Simulation summary

At the PET-OMat-S (machine-learned potential) level, CuFe6Ni7 (P4/mmm, #123) (P = 1.5 GPa) shows a volume per atom of 11 Å^3/atom.

According to MACE-MPA-0 (machine-learned potential), Y2Sc3Ga2N7 (I4mm, #107) has a volume per atom of 12 Å^3/atom.

According to PET-OMAD-S (machine-learned potential), CdHgZn2S4 (Fmm2) has a volume per atom of 22 Å^3/atom.

According to PBEsol, Ga13C2 (R-3m, #166) has a volume per atom of 19 Å^3/atom.

According to N12, Cd2Hg2ZnSe5 (I-4m2) (-1% uniaxial strain along [001]) has a volume per atom of 28 Å^3/atom.

According to PBEsol, V2GaC (R-3m, #166) has a volume per atom of 12 Å^3/atom.

At the rVV10 level, C12H4I4O2S4 (P-1, #2) (+1% (100) biaxial strain) shows a volume per atom of 17 Å^3/atom. In the lab, unstrained C12H4I4O2S4 (P-1) shows a volume of 17.76 Å³/atom (300 K, diffraction).

At the PET-OMAD-S (machine-learned potential) level, PdAlCl6 (P-1, #2) shows a volume per atom of 20 Å^3/atom.

At the SevenNet-l3i5 (machine-learned potential) level, BaLaTi2O6 (P4/mmm, #123) (P = 15 GPa) shows a volume per atom of 12 Å^3/atom.

According to r²SCAN, Pd3Ag2 (P4/mmm) (+1% biaxial strain in the (001) plane) has a volume per atom of 16 Å^3/atom.

At the PET-OMAD-S (machine-learned potential) level, PbZn4Te5 (R-3m) shows a volume per atom of 25 Å^3/atom.

At the PET-OMat-S (machine-learned potential) level, U2CoS5 (C2/c, #15) (+3% (001) biaxial strain) shows a volume per atom of 19 Å^3/atom.